First-principles data

Task: estimate the rSCAN result for TiPdSi<sub>2</sub> (Pmn2<sub>1</sub>) (remark: doubtful: it includes the strain energy of another functional's geometry).
Answer: formation energy from the elements -0.49 eV/atom

Task: estimate the DFT-r2SCAN result for RuGe2 (C2/m) (+1% uniaxial strain along [100]) (remark: without LO-TO splitting).
Answer: ω<sub>max</sub>(Γ) 325 1/cm

Q: What does rMS-RPBEl give for Y4Pt3Pd (P4/mmm)?
A: The DOS near E<sub>F</sub> (about ±0.2 eV) is 0.544 states/eV per atom.

Task: estimate the MN12-SX result for GaAl<sub>2</sub>N<sub>3</sub> (Immm) (uniaxial [010] strain of -2.4%).
Answer: computed lowest direct band-gap energy E<sub>dir</sub> 4.555 eV
As measured, GaAl2N3 (alloy, P63mc) has a band gap of 4.87 eV (film, optical transmittance and reflectance).

Q: What does mBEEF give for NbTiSi (I4/mmm)?
A: The formation energy from the elements is -0.57 eV/atom.

Q: What does DFT (LDA) give for SrO (P63/mmc)?
A: The atomic volume is 15.9 Å3/atom.
When SrO (Fm-3m) is measured, the volume is 17.19 Å³/atom (298 K, diffraction).

Q: What does r2SCAN+rVV10 give for TaNi<sub>5</sub> (F-43m) (ε = +2.4% along [111], all other strain components zero)?
A: The computed band gap E<sub>g</sub> is 0.00 eV.

Task: estimate the DFT-r2SCAN result for Zr2InAl (P4/mmm).
Answer: lattice parameter a 3.073 Å, c lattice constant 8.706 Å, calculated density 6.548 g cm⁻³, average nearest-neighbor distance 2.991 Å, min. Zr–1NN distance 2.964 Å and longest Zr bond length in the first coordination shell 3.191 Å

Q: What does DFT-r2SCAN give for Na5Al2 (R-3m)?
A: The resistivity ρ at 300 K is 50.3 micro-ohm cm.

Task: estimate the N12 result for Ge2Sn4Se5Te (P3m1) (-1.5% biaxial strain in the (11-20) plane, other dimensions held) (remark: without LO-TO splitting).
Answer: ω<sub>max</sub>(Γ) 176 1/cm

Q: What does r2SCAN+SOC give for BiMoN3 (Cmcm)?
A: The formation energy from the elements is 0.23 eV/atom.

Q: What does r2SCAN-L give for MoIn2SbO8 (Cmmm) (remark: not the ground state)?
A: The magnetic moment is 0.08 Bohr magnetons per atom.